Simulation summary

| Crystal | Space group | System | Functional | Remark | Result | experiment |
|---|---|---|---|---|---|---|
| orthorhombic BeSr2As2 | #36 | constrained to the Sr2BeP2 lattice | PET-OMat-S (machine-learned potential) | - | softest optical mode frequency at q = 0 (negative if unstable) 60.79 cm-1 | - |
| TiPtCu4 | F-43m | +4.5% shear strain between [110] and [001] | PBEsol | without LO-TO splitting | highest optical phonon frequency at Γ 398 cm-1 | - |
| trigonal ordered Mg0.75Cd0.25O | #156 | constrained to the Mg3ZnO4 lattice | HSE06 | - | calculated band gap 2.7 eV | - |
| cubic AlRuBa2O6 | #225 | under +1.5% shear between [110] and [001] | v2-sregTM | not the ground state | net magnetization 0.3 μB per atom | - |
| orthorhombic ZnNiLu2Si2 | #25 | - | r2SCAN+rVV10 | - | density of electronic states g(E) within roughly 0.2 eV on either side of the Fermi level 0.480 states/eV per atom | - |
| orthorhombic MoNb | #74 | - | r²SCAN | - | B0 223 GPa | - |
| trigonal ordered Cd0.5Hg0.5BeTe2 | #156 | - | HSE06 | - | softest optical mode frequency at q = 0 (negative if unstable) 21.97 cm-1 | - |
| orthorhombic ordered In0.25Ga0.75N | #38 | +1% isotropic strain within the (001) plane | r²SCAN | - | E(ε) − E(0) 1.643 meV atom⁻¹; half-trace of the in-plane stress tensor (compression negative) 2.220 GPa | - |
| cubic PtV3N | #221 | - | LDA | - | cell volume per atom 12 Å3/atom | - |
| orthorhombic AlCo2Sc2 | #71 | - | MACE-MPA-0 (machine-learned potential) | without LO-TO splitting | highest optical phonon frequency at Γ 332 cm-1 | - |
| tetragonal copper zinc tin sulphide | #121 | uniaxial strain ∥ [100]: +3% | PBEsol | without LO-TO splitting | highest optical phonon frequency at Γ 339 cm-1 | unstrained Cu2ZnSnS4 (I-4): highest zone-centre phonon = 352 cm⁻¹ (single crystal, polarised Raman scattering) |
| cubic In3Mg | #221 | - | mBEEF | - | density of electronic states g(E) within roughly 0.2 eV on either side of the Fermi level 0.366 states/eV per atom | - |